First-principles data

[PBEsol+DMFT] VRuCoGa intermetallic (P4mm, #99): calculated band gap = 0.0 eV
[r²SCAN] PbRuO3 (lead ruthenium oxide) (P6_3/mmc, #194), lattice parameters set to BaRuO3 values: magnetic moment = 0.4 μB/atom
[LDA] BaMnSb2 (P4/nmm), on the lattice of SrMnSb2: calculated band gap = 0.0 eV
[SevenNet-l3i5 (machine-learned potential)] MnCu14Al intermetallic (P4/mmm, #123): Hill shear modulus = 35.95 GPa, Hill-averaged Young's modulus = 99.84 GPa, C11 = 219.0 GPa, C12 = 94.79 GPa, C13 = 135.4 GPa, C33 = 173.7 GPa
[r²SCAN] Y2Ru2O7 (Fd-3m), -2% biaxial strain in the (001) plane: spin polarization around the Fermi energy = -93.73 %, highest spin magnetic moment among all atomic sites = 1.596 Bohr magnetons, mean in-plane stress (negative in compression) = -7.415 GPa; vs observed: unstrained Y2Ru2O7 (Fd-3m): ordered moment = 1.36 μB (for Ru, roughly, by neutron scattering)
[r²SCAN+D3(BJ)] C2N2O6S2 (C2/c): a-axis length = 6.762 Å, crystallographic density Dx = 2.295 g/cm3, mean nearest-neighbor separation = 1.351 Å, angle β between the conventional lattice vectors a and c = 96.07 deg, distance from nitrogen to the closest atom in its first coordination shell = 1.280 Å, maximum distance from N to its first-shell neighbors = 1.280 Å
[SCAN] HfTi2N3 (hafnium titanium nitride) (C2/m, #12) (remark: doubtful: it includes the strain energy of another functional's geometry): ΔHf = -2.0 eV atom⁻¹
[vdW-DF-C09] CsK3S2 (cesium potassium sulfide) (P-4m2, #115) (remark: without LO-TO splitting): top zone-centre optical mode = 193 cm⁻¹
[r²SCAN] Ir5Sn2 intermetallic (P4/mmm, #123): ΔHf = 0.2 eV atom⁻¹
[r²SCAN] Ru3CuGa4 intermetallic (R-3m, #166), under an applied pressure of 4 GPa: density of states within about 0.2 eV of the Fermi energy = 0.246 states/eV per atom
[PBEsol] Al7P4Sb3 (R3), -2% biaxial strain in the (11-20) plane: volume per atom = 23 Å3/atom
[r²SCAN] K2TeBr4I2 (C2/m), -2% biaxial strain in the (010) plane: conduction-band effective mass = 0.55 m₀
[LDA] Y2WMoSi2C (Cm, #8) (remark: doubtful: it includes the strain energy of another functional's geometry): ΔHf = -0.6 eV atom⁻¹
[LDA] TaPt2Al3 intermetallic (P4/mmm, #123): density of states within about 0.2 eV of the Fermi energy = 0.397 states/eV per atom
[LDA] ZrS2, sheet: calculated band gap = 1.0 eV
[optB88-vdW] YFeIrSi2 (yttrium iron iridium silicide) (I-4m2, #119), +2% biaxial strain parallel to (001): density of states within about 0.2 eV of the Fermi energy = 0.411 states/eV per atom